First-principles data

Calculations on TaRuNiCu (Pmmm) (-0.8% biaxial strain in the (001) plane) with PET-OMat-S (machine-learned potential) yield an elastic strain energy of 2.122 meV atom⁻¹ and an average in-plane stress (σxx + σyy)/2 (tensile > 0) of -3.221 GPa.
With DFT-LDA, we obtain for Hf3ScTi4Sb4 (I4mm) a density of states N(E) averaged over approximately EF ± 0.4 eV of 0.680 states/eV per atom.
With DFT (r2SCAN), we obtain for SiC (Imm2) (at 15 GPa) (remark: without LO-TO splitting) a highest-frequency Γ mode without LO–TO splitting of 966 cm⁻¹. Experiment gives SiC (3C (zinc blende), F-43m) at ambient pressure a highest zone-centre phonon of 797.5 cm⁻¹ (292 K, FTIR reflectance).
With DFT-LDA, we obtain for ordered Sc0.25In0.25Al0.5N (Cm) a V/N of 10.0 Å3/atom.
Calculations on ordered HfSn0.5Ge0.5O4 (Cmm2) with DFT (PBEsol) yield a static k value of 22.9.
Calculations on L10 NiFe (P4/mmm) with MS1 yield a density of states N(E) averaged over approximately EF ± 0.2 eV of 0.602 states/eV per atom, an avg. Fermi velocity vF of 5.103 10⁵ m/s, a degree of spin polarisation around EF of -48.62 % and a max. atomic spin moment ms of 2.794 μ_B. As measured, Fe0.5Ni0.5 (alloy, Fm-3m) has an ordered moment of 2.54 μB (single crystal, for Fe, 300 K, disordered, neutron scattering).
With hybrid DFT (HSE06), we obtain for B5PAsSb3 (R3m) (+1.5% biaxial strain in the (10-10) plane) (remark: without LO-TO splitting) a highest-frequency Γ mode without LO–TO splitting of 745 cm⁻¹.
Calculations on Ag2HgSnSTe3 (Cm) (at 4 GPa) with hybrid DFT (HSE06) yield a V/N of 28.7 Å3/atom.
With MACE-MPA-0 (machine-learned potential), we obtain for Cr4Ga (I4/m) a compression modulus of 167 GPa.
Calculations on ordered In0.8Al0.2P0.2Sb0.8 (R3m) (on the lattice of Ga4AlPSb4) with PET-MAD-S 1.6 (machine-learned potential) (remark: without LO-TO splitting) yield a highest-frequency Γ mode without LO–TO splitting of 368 cm⁻¹.
Calculations on CdPb3SeTe3 (R3m) with SevenNet-l3i5 (machine-learned potential) yield a lowest ω_opt(Γ) (< 0 if imaginary) of 30.05 cm⁻¹.
Calculations on Hg2SiTe4 (I-42m) with DFT (PBEsol) yield a compression modulus of 26 GPa.